Computed values

| crystal | space group | case | method | result | expt. |
|---|---|---|---|---|---|
| hexagonal CaSb | P-62m | Bi at the Sb position (site 2 of 2), 1 in 18 | r²SCAN | unit cell dimension a 8.407 angstrom; c-axis lattice parameter 6.425 angstrom; avg. dopant–NN distance (8 neighbors) 3.246 angstrom; volumetric strain based on volume per atom 0.335 % | - |
| TiPt8 | I4/mmm | - | r²SCAN | unit cell dimension a 8.350 angstrom; c-axis lattice parameter 3.912 angstrom; ρ 19.59 g/cm^3; average distance from each atom to its closest neighbor 2.726 angstrom; minimum atomic pair distance r<sub>min</sub> 2.703 angstrom | a = 8.312, c = 3.897 Å (diffraction) |